Computed values

monoclinic Bi2SSeTe (P2_1/m) was studied in vdW-DF2, where its hole mass (harmonic mean over directions) equals 0.275 m_e.
Within optB88-vdW, Ag<sub>2</sub>SrSe<sub>2</sub> (P-3m1) is found to have a hole mass (harmonic mean over directions) of 0.194 m_e.
Within r²SCAN-L, SiPtO<sub>4</sub> (I4<sub>1</sub>md) is found to have a hole mass (harmonic mean over directions) of 1.712 m_e.
Within LDA+SOC, Al<sub>2</sub>Cu<sub>2</sub>S<sub>3</sub>Te (C2) is found to have a hole mass (harmonic mean over directions) of 0.412 m_e.
KB<sub>3</sub>S<sub>5</sub> (P1) was studied in r2SCAN meta-GGA (remark: doubtful), where its hole mass (harmonic mean over directions) equals 4.685 m_e.
BeCd4SeTe4 (Imm2) was studied in GGA-PBEsol, where its hole mass (harmonic mean over directions) equals 0.173 m_e, its shear modulus (Hill average) equals 16.37 GPa, its Young's modulus (Hill average) equals 43.92 GPa, its Poisson's ratio (Hill average) equals 0.342 and its longitudinal speed of sound in a polycrystal equals 3.438 km/s.
TlCaSbI<sub>4</sub>Br<sub>2</sub> (C2) was studied in GGA-PBEsol, where its hole mass (harmonic mean over directions) equals 1.530 m_e, its shear modulus (Hill average) equals 4.67 GPa, its Young's modulus (Hill average) equals 12.62 GPa, its Poisson's ratio (Hill average) equals 0.352 and its longitudinal speed of sound in a polycrystal equals 2.084 km/s.
Within r2SCAN meta-GGA, TaAg<sub>3</sub>Se<sub>2</sub>Te<sub>2</sub> (Cmm2) is found to have a hole mass (harmonic mean over directions) of 0.518 m_e, a shear modulus (Hill average) of 10.31 GPa, a Young's modulus (Hill average) of 26.64 GPa, a Poisson's ratio (Hill average) of 0.291 and a longitudinal speed of sound in a polycrystal of 2.413 km/s.
CdBaH<sub>2</sub>O<sub>2</sub>At<sub>2</sub> (Cm) was studied in r2SCAN meta-GGA (remark: doubtful), where its hole mass (harmonic mean over directions) equals 1.180 m_e.
Within WC, AgHI<sub>2</sub> (I4/mcm) (remark: doubtful) is found to have a hole mass (harmonic mean over directions) of 1.189 m_e.
Within BLYP, YTlSnI6 (P312) (remark: doubtful) is found to have a hole mass (harmonic mean over directions) of 2.369 m_e.
GaYLi<sub>2</sub>Te<sub>4</sub> (I-4) was studied in SCAN+rVV10 (remark: doubtful), where its hole mass (harmonic mean over directions) equals 3.235 m_e.
Within vdW-DF2, ordered Sr<sub>0.5</sub>Ca<sub>0.5</sub>O<sub>2</sub> (C2) is found to have a hole mass (harmonic mean over directions) of 1.656 m_e.
ordered Sn<sub>0.8</sub>Ge<sub>0.2</sub>S (I4) was studied in SOGGA11 (remark: doubtful), where its hole mass (harmonic mean over directions) equals 0.152 m_e.
Within SOGGA11, Ag<sub>2</sub>Sr<sub>2</sub>AsPO<sub>8</sub> (Amm2) is found to have a hole mass (harmonic mean over directions) of 1.903 m_e.
Mg2SiGeO6 (R3) was studied in mBJ, where its hole mass (harmonic mean over directions) equals 2.622 m_e.
Sc<sub>2</sub>Sr<sub>2</sub>O<sub>2</sub>S<sub>3</sub> (C2/m) was studied in GGA-PBEsol, where its hole mass (harmonic mean over directions) equals 0.598 m_e, its shear modulus (Hill average) equals 34.06 GPa, its Young's modulus (Hill average) equals 85.52 GPa, its Poisson's ratio (Hill average) equals 0.255 and its longitudinal speed of sound in a polycrystal equals 5.231 km/s.
CaAsS<sub>3</sub> (R-3) was studied in DFT-LDA, where its hole mass (harmonic mean over directions) equals 1.335 m_e, its shear modulus (Hill average) equals 16.49 GPa, its Young's modulus (Hill average) equals 41.73 GPa, its elastic constant C11 equals 77.70 GPa, its elastic constant C12 equals 26.77 GPa and its elastic constant C13 equals 14.57 GPa.
AgCaSb (F-43m) was studied in r2SCAN meta-GGA, where its hole mass (harmonic mean over directions) equals 0.087 m_e. As measured, AgCaSb (Pnma) has a hole mass of 0.5 m_e (polycrystal, 323 K, Seebeck and Hall data).
Within MS1, ordered InSe<sub>0.75</sub>S<sub>0.25</sub> (R3m) is found to have a hole mass (harmonic mean over directions) of 0.261 m_e.
SrCa2Te3 (P-3m1) was studied in OFR2, where its hole mass (harmonic mean over directions) equals 0.353 m_e.
cesium hexafluoroiodate(V) (R-3) was studied in mBJ (remark: doubtful), where its hole mass (harmonic mean over directions) equals 8.059 m_e.
Within r2SCAN meta-GGA, ZnCd<sub>2</sub>Mg<sub>2</sub>S<sub>5</sub> (I-4m2) is found to have a hole mass (harmonic mean over directions) of 0.588 m_e.
GaKSe<sub>2</sub> (I4/mcm) was studied in GGA-PBEsol, where its hole mass (harmonic mean over directions) equals 0.737 m_e, its shear modulus (Hill average) equals 16.07 GPa, its Young's modulus (Hill average) equals 39.92 GPa, its elastic constant C11 equals 43.55 GPa and its elastic constant C12 equals 14.65 GPa.
MnBaSO (P2<sub>1</sub>/m) was studied in r²SCAN+rVV10 (remark: doubtful), where its hole mass (harmonic mean over directions) equals 2.761 m_e.
half-Heusler RhHfAs (F-43m) was studied in SCAN, where its hole mass (harmonic mean over directions) equals 0.230 m_e.
Within mBEEF, VAg<sub>3</sub>S<sub>2</sub>Te<sub>2</sub> (Cmm2) is found to have a hole mass (harmonic mean over directions) of 0.547 m_e.
KNaSeS (P3m1) was studied in rMS-RPBEl, where its hole mass (harmonic mean over directions) equals 1.462 m_e.
Within TM, BaSn2Te3 (P-3m1) is found to have a hole mass (harmonic mean over directions) of 0.203 m_e.
Within r2SCAN meta-GGA, CaSrNI (P-3m1) (remark: doubtful) is found to have a hole mass (harmonic mean over directions) of 4.481 m_e.
Mo<sub>2</sub>BaO<sub>4</sub> (Imma) was studied in HSE06 hybrid DFT (remark: doubtful), where its hole mass (harmonic mean over directions) equals 1.847 m_e.
YSi2TaO8 (I-4m2) was studied in SG4, where its hole mass (harmonic mean over directions) equals 2.439 m_e.